DFT-HSE06 gives CuO6Rb2Sc3 (C2/m) a density of 4.515 g/cm³, a mean distance to the nearest neighbour of 2.139 Å, a lattice constant a of 5.704 Å, a lattice constant b of 9.645 Å, a lattice constant c of 6.263 Å and a β of the conventional cell of 96.62 °.
rVV10 predicts that S6TiZr2 (C2/m) has a bulk modulus of 40 GPa.
MACE-MPA-0 (machine-learned potential) predicts that Cu2GeSSeTe2Zn (Cm) (remark: without LO-TO splitting) has a highest zone-center phonon frequency of 276 cm⁻¹.
DFT (LDA) predicts that V5Ge (Cmmm) has a density of states within about 0.2 eV of the Fermi level of 0.909 states/eV per atom.
DFT-PBEsol predicts that CaCuLaNi (Amm2) has a density of states within about 0.2 eV of the Fermi level of 0.750 states/eV per atom, a mean Fermi velocity of 3.474 10⁵ m/s, a shear modulus (Hill average) of 19.82 GPa, a Young's modulus (Hill average) of 52.58 GPa, a Poisson's ratio (Hill average) of 0.327 and a longitudinal speed of sound in a polycrystal of 3.701 km/s.
DFT-HSE06 gives BiLu2O8Sb (C2) a theoretical band gap of 2.8 eV.
r2SCAN+SOC predicts that V2Pd8NiRu (C2/m) (+0.8% uniaxial strain along [010]) has a density of states within about 0.4 eV of the Fermi level of 1.054 states/eV per atom.
PET-OMat-S (machine-learned potential) gives Ge4Si3Sn5 (P3m1) a volume of 28 Å³ per atom.
AM05 gives Mg2P3SbSi2 (C2) (remark: doubtful: it includes the strain energy of another functional's geometry) a formation energy of -0.3 eV per atom.
PBEsol+DMFT gives Ni5Sb (Cmmm) a theoretical band gap of 0.0 eV.
PET-OMat-S (machine-learned potential) predicts that Ga5HfRu (P4/mmm) has a lowest optical phonon at the zone centre (negative if imaginary) of 86.77 cm⁻¹.
MACE-MPA-0+D3(BJ) (machine-learned potential) gives AsO4Ta (Pnc2) a formation energy of -2.3 eV per atom.
PET-MAD-S 1.6 (machine-learned potential) gives hafnium nitride chloride (R-3m) a volume of 18 Å³ per atom.
evGW0@PBEsol predicts that HgNa2Se2 (I4/mmm) ((001)-plane biaxial strain: +0.8%) has a theoretical band gap of 2.7 eV.
r2SCAN+SOC predicts that Hf4W (I4/m) has a volume of 21 Å³ per atom.
DFT-HSE06 predicts that CaIn2PbI5Br (P1) has a bulk modulus of 15 GPa.
DFT-PBEsol predicts that Sc4C3 (I-43d) has a volume of 13 Å³ per atom.
DFT-HSE06 gives Lu2NiZn (Amm2) a density of states within about 0.2 eV of the Fermi level of 0.610 states/eV per atom and a mean Fermi velocity of 4.155 10⁵ m/s.
In experiments on unstrained InP (F-43m), the volume is 25.03 Å³/atom (diffraction). DFT-HSE06 gives wurtzite indium phosphide (P63mc) (+1.5% axial strain in the [1-100] direction) a volume of 26 Å³ per atom.
r2SCAN+rVV10 predicts that H2SiTe (Cm) (remark: doubtful: it relaxed to a cell whose proportions differ from the given one's by over 8%) has a volume of 24 Å³ per atom.
DFT-r2SCAN gives Al3GaGd (I4mm) a bulk modulus of 79 GPa.
r2SCAN-L predicts that Sc2Si (P63/mmc) has a density of states within about 0.2 eV of the Fermi level of 1.329 states/eV per atom.
MACE-MPA-0 (machine-learned potential) predicts that Al2INaS3 (Cm) ((001)-plane biaxial strain: -1.5%) has an energy relative to the unstrained cell of 2.460 meV/atom and a mean in-plane stress, positive in tension of -1.004 GPa.
rev-vdW-DF2 gives La4MgN4Zn (Cmmm) (remark: doubtful: it includes the strain energy of another functional's geometry) an energy of mixing from MgLa2N2 and ZnLa2N2 in the I4/mmm structure of 7.711 meV/atom.